MgO4 in P2/m | rVV10 | volume: 12.1 Å³ per atom
CsKAuSb in P21/m | PBEsol | bulk modulus: 18 GPa
MoV2TiO6 in R3, #146 | r2SCAN (remark: doubtful) | largest spin moment on one atom: 1.829 μB
IrMo2Si3 in P4/mmm, #123 | PBEsol | formation energy: -0.33 eV per atom
BeZnSnSiAs4 in I-4 | MACE-MPA-0 (machine-learned potential) | formation energy: -0.17 eV per atom
YVO4 (yttrium vanadate) in I41/amd, #141 | PBEsol | highest zone-centre vibration of the computed cell: 900.2 cm⁻¹
B2 ZnLu in Pm-3m, #221 | WC | formation energy: -0.29 eV per atom
AlB2-type scandium diboride | PET-OMat-S (machine-learned potential) | formation energy: -0.83 eV per atom; vs experimental value: formation enthalpy -63.3 kcal/mol (298 K)
ZrFeCo4 in F-43m | r2SCAN | volume: 12.7 Å³ per atom
Co2MoW in Cmmm, #65 | r2SCAN | phonon-limited resistivity at 300 K: 7.0 μΩ cm
Al4Ga4P3As4Sb in Pm | HSE06 | formation energy: -0.51 eV per atom
La2ZnIn in Pmm2 | PBEsol | lowest optical phonon at the zone centre (negative if imaginary): 47.13 cm⁻¹
TiGe3C4 in P3m1 | GFN1-xTB (tight binding) | bulk modulus: 158 GPa
Sc2GeS in P63/mmc, #194 | vdW-DF3-opt2 | density of states within about 0.2 eV of the Fermi level: 0.380 states/eV per atom
1T-niobium(IV) telluride | rVV10 (remark: without LO-TO splitting) | highest zone-center phonon: 244 cm⁻¹; vs experimental value: NbTe2 (monoclinic distorted 1T, C2/m): highest zone-centre phonon 254.1 cm⁻¹ (Raman spectroscopy)
Ga3Al3B2P8 in R3m | r2SCAN | lowest optical phonon at the zone centre (negative if imaginary): 49.43 cm⁻¹ | mean lattice thermal conductivity at 300 K: 20.19 W/(m K) | lattice thermal conductivity across the c axis at 300 K: 23.96 W/(m K) | lattice thermal conductivity along the c axis at 300 K: 12.65 W/(m K) | mean lattice thermal conductivity at 300 K with a single isotope of each element: 20.77 W/(m K)
Pb2SSe in I41/amd, #141, at 2 GPa | PET-MAD-S 1.6 (machine-learned potential) | lowest optical phonon at the zone centre (negative if imaginary): 35.82 cm⁻¹
ScTaO4 (scandium orthotantalate) in C2/c, #15, -2.4% equibiaxial strain in (001) | PBEsol | calculated smallest direct gap: 3.798 eV
TlKO2 in P63/mmc, #194 | LDA | formation energy: -1.27 eV per atom
CaMg2As2O8 in P-3 | PBEsol | elastic constant C33: 111.8 GPa | elastic constant C44: 19.43 GPa | Poisson's ratio (Hill average): 0.358 | longitudinal speed of sound in a polycrystal: 5.963 km/s | transverse speed of sound in a polycrystal: 2.806 km/s | elastic Debye temperature: 384.4 K
YSc2GaN4 in Cmmm, -2.4% biaxial strain in the (001) plane | PBEsol | energy relative to the unstrained cell: 17.50 meV/atom | mean in-plane stress, positive in tension: -10.14 GPa
AgRhMg4 in P4/mmm, #123 | N12 | volume: 17.7 Å³ per atom
HgMgSe2 in R-3m, #166 | LDA | volume: 25.6 Å³ per atom
Cs2Rb2OAt2 in I4/mmm | PBEsol | shear modulus (Hill average): 4.04 GPa | Young's modulus (Hill average): 10.79 GPa | elastic constant C11: 23.28 GPa | elastic constant C12: 7.24 GPa | elastic constant C13: 4.46 GPa
Cu5Rh in P4/mmm, #123 | r2SCAN | lattice constant a: 2.597 Å | lattice constant c: 10.60 Å | density: 9.772 g/cm³ | mean distance to the nearest neighbour: 2.526 Å
Cs4AuCuAs2 in C2/m, at 4 GPa | DD-r2SCANH | calculated smallest direct gap: 1.774 eV
ZnHgCdTe3 in Cm, #8 | rev-vdW-DF2 (remark: doubtful: it includes the strain energy of another functional's geometry) | formation energy: -0.27 eV per atom
Nb2AsP in Pc, #7 | vdW-DF3-opt1 | formation energy: -0.86 eV per atom
ScGe (scandium monogermanide) in Cmcm, #63 | LAK | density of states within about 0.2 eV of the Fermi level: 0.456 states/eV per atom | mean Fermi velocity: 5.013 10⁵ m/s
Sn2Co2Ba in I4/mmm, #139 | HSE06 (remark: doubtful: the cell isn't fully relaxed) | calculated band gap: 0.00 eV
A15 Cr3Ge, -4.5% biaxial (111) strain at constant perpendicular cell length | r2SCAN | mean distance to the nearest neighbour: 2.265 Å | shortest distance from Cr to its first shell of neighbours: 2.206 Å | longest distance from Cr to its first shell of neighbours: 2.776 Å
ZnHgS2 in Pmc21, #26 | LDA | electron effective mass: 0.07 electron masses